Calculated properties

crystal & symmetry & system & method & calculated smallest direct gap [eV] & experimental value \\
\hline
LaYO3 & P3m1 & - & HSE06@PBE & 6.239 & - \\
zincblende gallium mononitride & F$\bar{4}$3m & +1% biaxial strain parallel to (110) & GW (G0W0@PBEsol) & 2.718 & unstrained GaN (zincblende, F-43m): band gap = 3.3 eV (0 K, direct) \\
rhombohedral Sn$_3$Hf$_3$N$_8$ & R$\bar{3}$m & -1% biaxial strain parallel to (11$\bar{2}$0) & HSE06@PBE & 1.383 & - \\
rhombohedral Sn$_3$SSe$_5$ & R3 & +0.75% biaxial strain parallel to (0001) & PBE+D3(BJ) & 0.740 & unstrained Sn3SSe5 (alloy, P-3m1): optical gap = 1.41 eV (300 K, piezoreflectance) \\
Cs2LiPb3I9 & P-3m1 & - & revPBE & 1.513 & - \\
trigonal ordered CdS$_{0.5}$Se$_{0.5}$ & P3m1 & - & hybrid DFT (HSE06) & 1.783 & - \\
trigonal ordered GaSb$_{0.25}$As$_{0.75}$ & P3m1 & - & PBE0 & 1.007 & GaSb0.25As0.75 (alloy, F-43m): band gap = 1.08 eV (film, 300 K, photoemission) \\
rhombohedral AgLaO$_2$ & R$\bar{3}$m & - & DFT (PBE) & 3.046 & - \\